{"formula": "gray Se", "xc": "HSE06@PBE", "calculated band gap [eV]": 1.70, "experiment": "band gap 1.8 eV (0 K)"}
{"formula": "CuInTe2", "sg": "P-4m2", "case": "2D sheet, 3 layers", "xc": "r2SCAN+D3(BJ)", "ionization energy [eV]": 4.57}
{"formula": "(110) CdTe surface", "case": "9.2 Å film", "xc": "r²SCAN", "ionization energy [eV]": 5.52, "experiment": "ionisation energy 5.8 eV ((110) face)"}
{"formula": "(100) VIrO4 surface", "sg": "Cmmm", "case": "12.6 Å film", "xc": "DFT-LDA", "work function [eV]": 6.30}
{"formula": "SiGeN2O", "sg": "P2_1", "xc": "HSE06@PBE", "calculated band gap [eV]": 5.01}
{"formula": "AgPb", "sg": "Pm-3m", "case": "neutral C interstitial (C_i), 32-atom cell", "xc": "DFT-LDA", "density of states within about 0.4 eV of the Fermi level [states/eV per atom]": 0.405}
{"formula": "ordered In0.5Ga0.5Se", "case": "neutral Ga vacancy (V_Ga) in a sheet, 48-atom cell", "xc": "GGA-PBEsol", "largest spin moment on one atom [μB]": 0.091}
{"formula": "r-TiAl2", "xc": "GGA-PBE", "density of states within about 0.4 eV of the Fermi level [states/eV per atom]": 0.449}
{"formula": "InGa2AlAs4", "sg": "P1", "case": "Sn substituting for Ga (site 2 of 2), 1 in 8", "xc": "mBJ", "calculated widest gap near the Fermi level [eV]": 1.314, "calculated gap between filled and empty levels [eV]": 0.000}
{"formula": "ordered Ge1.5Si1.5N4", "sg": "R-3m", "case": "Al-for-Ge substitution (Al_Ge), 1 in 6", "xc": "PET-OMat-S (machine-learned potential)", "substitution energy [eV]": -1.76}
{"formula": "L12 Fe3Ni", "sg": "Pm-3m", "xc": "GGA-PBEsol", "volume [Å³ per atom]": 10.6}
{"formula": "ordered Mg0.75Zn0.25O", "sg": "Pm-3m", "xc": "SevenNet-0 (machine-learned potential)", "highest zone-centre vibration of the computed cell [cm⁻¹]": 467.5, "energy of mixing from ZnO and MgO in the Fm-3m structure [meV/atom]": -7.189}
{"formula": "ordered Al0.5Ga0.5P", "sg": "Cm", "xc": "PET-MAD-S 1.6 (machine-learned potential)", "volume [Å³ per atom]": 20.4}
{"formula": "Fe2O3", "sg": "R-3c", "case": "(0001) surface, 8.9 Å film", "xc": "MACE-MPA-0 (machine-learned potential)", "surface energy [J/m²]": 0.92, "experiment": "Fe2O3 (R-3c): mean surface energy 1.35 J/m² (300 K)"}
{"formula": "rutile MoO2", "sg": "P4_2/mnm", "xc": "GGA-PBE", "density of states within about 0.2 eV of the Fermi level [states/eV per atom]": 0.307, "spin polarisation near the Fermi level [%]": 66.75, "largest spin moment on one atom [μB]": 1.810}
{"formula": "Cu2ScAlO4", "sg": "P-3m1", "case": "F substituting for O (next to 1 Cu), 1 in 16", "xc": "GGA-PBEsol", "substitution energy [eV]": 1.55}
{"formula": "(110) cubic ScN surface", "case": "8.0 Å film", "xc": "RPBE", "work function [eV]": 2.99}
{"formula": "ordered Ba0.5Sr0.5ZrO3", "sg": "Fm-3m", "xc": "DFT-LDA", "remark": "doubtful", "hole mass (harmonic mean over directions) [m_e]": 1.186}
{"formula": "CoSb2Te4", "sg": "R-3m", "case": "2D sheet, 1 layer", "xc": "optB88-vdW", "magnetic moment [μB per atom]": 0.16}
{"formula": "TaB", "case": "thin film exposing the (001) face, about 8 Å thick, with W for the outermost Ta", "xc": "RPBE", "density of states within about 0.2 eV of the Fermi level [states/eV per atom]": 0.525}
{"formula": "α-BeCl2", "xc": "r2SCAN+D3(BJ)", "lattice constant a [Å]": 5.179, "lattice constant b [Å]": 9.735, "lattice constant c [Å]": 5.203, "experiment": "a = 5.285, b = 9.807, c = 5.227 Å (diffraction, on the paper's own axes)"}
{"formula": "MgCdZnO3", "sg": "Cm", "case": "neutral Mg-on-Zn antisite (Mg_Zn), under +1% of biaxial strain in the (11-20) plane, 24-atom cell, from the pure elements", "xc": "DFT-LDA", "remark": "doubtful: it includes the strain energy of another functional's geometry", "formation energy [eV]": -2.67}
{"formula": "(10-10) hcp Ni surface", "case": "12.7 Å film", "xc": "GGA-PBEsol", "density of states within about 0.2 eV of the Fermi level [states/eV per atom]": 1.894, "spin polarisation near the Fermi level [%]": -81.74, "largest spin moment on one atom [μB]": 0.742}
{"formula": "ordered YTa0.5Nb0.5O4", "sg": "C2", "case": "neutral H interstitial (H_i), 24-atom cell", "xc": "HSE03", "calculated widest gap near the Fermi level [eV]": 3.320, "calculated gap between filled and empty levels [eV]": 1.488, "net spin moment of the cell [μB]": 1, "largest spin moment on one atom [μB]": 0.817}